{"compound": "orthorhombic PtCuAl", "space_group": "Imma", "system": "at p = 5 GPa", "method": "r2SCAN", "cell volume per atom [Å3/atom]": 13.0}
{"compound": "orthorhombic Ta₃W₃Ru₂", "space_group": "Immm", "method": "r2SCAN", "cell volume per atom [Å3/atom]": 16.1}
{"compound": "trigonal VSn₂Pt₂S₁₀", "space_group": "P-3m1", "method": "rev-vdW-DF2", "cell volume per atom [Å3/atom]": 20.0}
{"compound": "tetragonal Nb₄Ge₃", "space_group": "I4/mmm", "method": "PBEsol", "cell volume per atom [Å3/atom]": 16.5}
{"compound": "hexagonal titanium", "space_group": "P6/mmm", "system": "uniaxial strain ε = +1% along [0001]", "method": "GFN1-xTB (tight binding)", "cell volume per atom [Å3/atom]": 18.3, "experiment": "unstrained Ti (P63/mmc): volume = 17.64 Å³/atom (diffraction)"}
{"compound": "cubic ZnIr₂Ge", "space_group": "Fm-3m", "method": "TM", "cell volume per atom [Å3/atom]": 13.7}
{"compound": "monoclinic CuAu₅", "space_group": "P2/m", "method": "EAM (force field)", "cell volume per atom [Å3/atom]": 16.1}
{"compound": "triclinic C₂₆H₁₈Se₂", "space_group": "P-1", "system": "at p = 2 GPa", "method": "r2SCAN+D3(BJ)", "cell volume per atom [Å3/atom]": 9.2, "experiment": "C26H18Se2 (P-1) at ambient pressure: volume = 11.06 Å³/atom (292 K, diffraction)"}